{"compound": "rock-salt TiN", "space_group": "Fm-3m", "system": "at 3 GPa", "method": "GGA-PBE", "mean atomic volume [Å³ per atom]": 9.5, "observed": "TiN (Fm-3m) at ambient pressure: volume = 9.51 Å³/atom (diffraction)"}
{"compound": "Be2Zn3S3Se2", "space_group": "R3m", "system": "-2.25% biaxial strain in the (0001) plane", "method": "GGA-PBEsol", "mean atomic volume [Å³ per atom]": 17.8}
{"compound": "MgCdH3F", "space_group": "Amm2", "method": "PET-MAD-S 1.6 (machine-learned potential)", "mean atomic volume [Å³ per atom]": 11.5}
{"compound": "zinc-blende ZnS", "space_group": "F-43m", "method": "r2SCAN+D3(BJ)", "mean atomic volume [Å³ per atom]": 19.2, "observed": "volume = 19.78 Å³/atom (diffraction)"}
{"compound": "Cs2NaInCl6", "space_group": "Fm-3m", "method": "GGA-PBEsol", "mean atomic volume [Å³ per atom]": 28.9}
{"compound": "Ti2VCN2", "space_group": "C2", "system": "chemically ordered, Imm2", "method": "PET-MAD-S 1.6 (machine-learned potential)", "mean atomic volume [Å³ per atom]": 9.4}
{"compound": "ordered In0.75Ga0.25As", "space_group": "Amm2", "system": "pressure: 6 GPa", "method": "GGA-PBE", "mean atomic volume [Å³ per atom]": 25.6}
{"compound": "KRbFBr", "space_group": "Pmmm", "system": "pressure: 2 GPa", "method": "GGA-PBEsol", "mean atomic volume [Å³ per atom]": 24.5}
{"compound": "AlBN2", "space_group": "P3m1", "system": "biaxially strained by +1.5% in the (0001) plane", "method": "GGA-PBE", "mean atomic volume [Å³ per atom]": 8.6}
{"compound": "La2TiRuO6", "space_group": "P4/mmm", "method": "SevenNet-l3i5 (machine-learned potential)", "mean atomic volume [Å³ per atom]": 12.5}
{"compound": "TaTe2", "space_group": "Pa-3", "method": "GGA-PBEsol", "mean atomic volume [Å³ per atom]": 25.9, "observed": "TaTe2 (C2/m): volume = 26.32 Å³/atom (diffraction)"}
{"compound": "YNbO4", "space_group": "P2/c", "method": "r²SCAN", "mean atomic volume [Å³ per atom]": 12.2, "observed": "YNbO4 (C2/c): volume = 12.36 Å³/atom (diffraction)"}
{"compound": "Co3NiSi8", "space_group": "C2/m", "system": "biaxially strained by +1.5% in the (100) plane", "method": "r²SCAN", "mean atomic volume [Å³ per atom]": 12.8}
{"compound": "Ge3Hf3N8", "space_group": "P-6", "method": "LDA", "mean atomic volume [Å³ per atom]": 14.3}
{"compound": "InN", "method": "r²SCAN", "mean atomic volume [Å³ per atom]": 15.6, "observed": "volume = 15.39 Å³/atom (diffraction)"}
{"compound": "ordered ZnSe0.5Te0.5", "space_group": "P3m1", "system": "+3% uniaxial deformation along [0001]", "method": "GGA-PBE", "mean atomic volume [Å³ per atom]": 27.0}